DFT results

* AlNaSTe (space group Pmm2): r2SCAN meta-GGA (remark: doubtful) directionally averaged hole effective mass (harmonic mean) 0.564 m0
* sphalerite (zinc sulfide), (001) plane strained biaxially by -1%: Stillinger-Weber (force field) minimum optical phonon frequency ω_min at the Γ point (imaginary modes negative) 474.8 1/cm
* NiPtCo2Si4 (space group Pm): r2SCAN meta-GGA DOS near EF (about ±0.2 eV) 0.252 states/eV per atom
* trigonal selenium, (10-10) plane strained biaxially by +0.8%: PET-OMat-S+D3(BJ) (machine-learned potential) average volume per atom 25.4 Å^3/atom [measured: unstrained Se (P3221): volume = 27.10 Å³/atom (diffraction)]
* fcc nickel: DFT-LDA DOS near EF (about ±0.2 eV) 1.625 states/eV per atom, Fermi velocity averaged over the Fermi surface 2.909 10⁵ m/s, spin polarization P close to the Fermi level -79.30 %, max. atomic spin moment ms 0.639 μB, G_VRH 108.1 GPa, Hill-averaged Young's modulus 283.7 GPa [measured: ordered moment = 0.6 μB (for Ni, reduced to saturation at 0 K), shear modulus = 80 GPa, Young's modulus = 199.5 GPa (fcc)]
* Ti2PbBaO6 (space group Pmm2), (001) plane strained biaxially by -1.5%: DFT (PBEsol) (remark: doubtful) directionally averaged hole effective mass (harmonic mean) 0.852 m0
* ordered Mg0.5Zn0.5SnO2 (space group P4/nmm), at 2 gigapascals: DFT-LDA calculated band gap Eg 1.31 eV
* PdIrMn2 (space group P4/mmm): revPBE (remark: not the ground state) calculated band gap Eg 0.00 eV
* HfFe2CaO6 (space group R32): WC net magnetization 0.62 Bohr magnetons per atom
* cubic perovskite potassium niobate: DFT (PBEsol) minimum optical phonon frequency ω_min at the Γ point (imaginary modes negative) -189.8 1/cm, average electronic part of the relative permittivity 6.476, mean long-wavelength refractive index 2.545, linear birefringence (e-ray index minus o-ray index) 0.000 [measured: electronic permittivity = 4.69; KNbO3 (Amm2): refractive index = 2.3; KNbO3 (orthorhombic, Amm2): size of the birefringence = 0.1789 (single crystal, at 532 nm)]
* NbTiNO3 (space group P21): SCAN (remark: doubtful: it includes the strain energy of another functional's geometry) E_f -2.57 eV atom⁻¹
* Ge3SiO8 (space group Cmmm): HSE06+D3(BJ) (remark: doubtful: it includes the strain energy of another functional's geometry) energy relative to the ordered Immm structure -3.407 meV per atom
* PdRh (space group P4/mmm): DFT (PBE) DOS near EF (about ±0.2 eV) 1.731 states/eV per atom, Fermi velocity averaged over the Fermi surface 3.599 10⁵ m/s
* AlB2N3 (space group R32): PBE+D3 calculated Eg^dir 0.872 eV
* Y2O3 (yttrium oxide) (space group P-421c), (110) plane strained biaxially by +2.4%: r2SCAN meta-GGA electron band mass 0.53 m0
* Sc2YN3 (space group P-3m1), (0001) plane strained biaxially by +1%: DFT (PBE) calculated band gap Eg 0.00 eV
* GaInScN3 (space group P3m1), (10-10) plane strained biaxially by -0.8%: HSE06 hybrid DFT calculated band gap Eg 2.90 eV
* Ta2O5 (tantalum pentoxide) (space group C2/m): r2SCAN meta-GGA average volume per atom 17.5 Å^3/atom [measured: Ta2O5 (Pmmm): volume = 12.73 Å³/atom (diffraction)]
* HfZr3O8 (space group R-3m): MACE-MPA-0 (machine-learned potential) average volume per atom 11.3 Å^3/atom
* Ga2InAs2Sb (space group P3m1), +2.4% strain applied along the [1-100] axis: MACE-MPA-0 (machine-learned potential) strain energy 2.558 meV per atom, uniaxial stress (+ tensile, − compressive) 1.253 GPa
* ordered GeSTe0.5Se0.5 (space group P3m1): optB88-vdW average volume per atom 23.7 Å^3/atom
* HfWTe4, 2D sheet: DFT (PBE) cell parameter a 3.698 angstrom, b-axis lattice constant 6.425 angstrom, mean nearest-neighbour (NN) spacing 2.791 angstrom, thickness between the outermost atoms 3.874 angstrom, shortest W–neighbor distance in the first coordination shell 2.771 angstrom, maximum first-shell W–neighbour separation r_max 2.793 angstrom
* TiSiO4 (titanium orthosilicate) (space group C2), +1.5% strain applied along the [001] axis: MACE-MPA-0 (machine-learned potential) strain energy 0.991 meV per atom, uniaxial stress (+ tensile, − compressive) 1.198 GPa
* TiAl3O6 (space group R3), +1.5% biaxial strain in the (0001) plane: DFT-LDA calculated band gap Eg 0.00 eV